Computed values

[HSE06] NaHoF4 (sodium holmium fluoride) (P3): heat of formation = -3.87 eV/atom [experimental value: NaHoF4 (alloy, P-6): formation enthalpy = -3.987 eV/atom (298 K, oxide melt solution calorimetry)]
[LDA] CoRuP (Pnma): heat of formation = -0.62 eV/atom
[PBE] MgNbSn (P4/nmm): heat of formation = -0.16 eV/atom
[HSEsol] KSr4O4F (I4/m): heat of formation = -2.80 eV/atom